barium silver sulfide (BaAg₂S₂) in P-3m1, (10-12) face; r²SCAN+rVV10; γ_surf 0.5 J/m^2
lanthanum platinum gallium silicide (La₂Pt₃GaSi₄) in Ibam, (010) face; DFT (r2SCAN); work function Φ 3.8 eV
niobium platinum carbide (Nb₁₅PtC₈) in Cm, single platinum impurity atom; DFT (r2SCAN); dopant solution energy 1.21 eV; E_sol(dopant) at the solubility limit 2.38 eV; volume change per dopant atom -3.3 Å³; binding energy of the impurity-vacancy pair 1.52 eV
scandium nickel copper silicide (Sc₄NiCuSi₆) in Fmm2; DFT (r2SCAN); crystallographic density D_x 3.99 g/cm3; energy above the lowest-energy combination of other phases 28 meV/atom; E_coh per atom 5.09 eV/atom; N(E_F) 0.34 per eV per atom
Ge1 O3 Sr1 in P2₁2₁2₁; DFT (r2SCAN); crystallographic density D_x 4.61 g/cm3; energy above the lowest-energy combination of other phases 38 meV/atom; E_coh per atom 5.32 eV/atom [observed: Ge1 O3 Sr1 (triclinic, P-1): density 4.47 g/cm³ (direct density measurement)]
palladium tin arsenide (Pd₈Sn₂As) in P4/mmm, (113) face; DFT (r2SCAN); γ_surf 1.2 J/m^2
NiSnCl6 in P-31c; r²SCAN+U+rVV10; net magnetic moment μ 0.0 μB/atom
lanthanum tin antimonide (La₂SnSb) in Cmcm; DFT (PBEsol); E_form -1.0 eV/atom
Ca32Ti7WN32 in P1, (011) surface; DFT (r2SCAN) (remark: may be polar); γ_surf 1.0 J/m^2
calcium gallium arsenide (Ca₅Ga₂As₆) in Pbam; DFT (r2SCAN); V/N 24 A^3/atom [observed: volume 23.90 Å³/atom (diffraction)]
orthorhombic CaTiO₃, substitutional Y impurity at the Ti site (YTi); r²SCAN, against HSE06's band edges; acceptor ionization energy ΔE_A from the valence band edge 0.61 eV; deepest defect transition level, from the nearer of the VBM and CBM 0.61 eV
Y9Ga5S21 in P63, (10-10) surface; DFT (r2SCAN); ionization energy 5.6 eV
Mg2HgSe3 in Cc, Ag on Hg's site; r²SCAN+rVV10, against HSE06's band edges; acceptor ionization energy ΔE_A from the valence band edge 0.89 eV; deepest defect transition level, from the nearer of the VBM and CBM 0.89 eV; defect emission peak energy 1.03 eV; classical barrier for nonradiative carrier capture 0.97 eV
Mg-Zr-Cu compound MgZr₂Cu in P4mm, (001) face; PET-MAD; MLIP molecular adsorption energy of H₂ (MLIP-relaxed structures) -0.06 eV
Ga2 Mg1 N4 Si1 in Pmn2₁, face: (1 0 1); r²SCAN, with faces that a learned potential relaxed and DFT didn't; energy of formation of a 5 nm nanocrystal based on surface slabs optimised with an ML potential instead of DFT -0.794 eV/atom
Ag2 Be1 Se4 Si1 in I-4; hybrid DFT (HSE06); lowest energy change on exchanging the positions of two dissimilar atoms 1.11 eV
Al16 As15 Ga1 S48 in Cm; optB86b-vdW; V/N 22 A^3/atom
Ag1 Nd3 S7 Si1 in P6₃; r²SCAN+rVV10; V/N 22 A^3/atom
Y8Si7CO28 in Cm; r²SCAN0; crystallographic density D_x 4.10 g/cm3; energy above the lowest-energy combination of other phases 58 meV/atom
Y-Ni-Pt compound Y₃NiPt in P2₁/m; DFT (r2SCAN); E_form -0.7 eV/atom
ZnH2C4O4 in C2/c, Ag on Zn's site; the study of a defect (r²SCAN, against HSE06's band edges); formation energy of the defect with the Fermi level at mid-gap, under growth conditions that favour it 2.25 eV
Li-Cu compound LiCu in Fd-3m, (331) face; DFT (r2SCAN); work function Φ 3.2 eV
Ca-Au-Sn compound CaAu₂Sn₃ in C2/m; DFT (r2SCAN); net magnetic moment μ 0.0 μB/atom
UMn2Ge2 in I4/mmm; DFT (r2SCAN); net magnetic moment μ 0.0 μB/atom [observed: saturation moment per atom 1.23 μB (single crystal, pulsed-field magnetisation along the easy c axis)]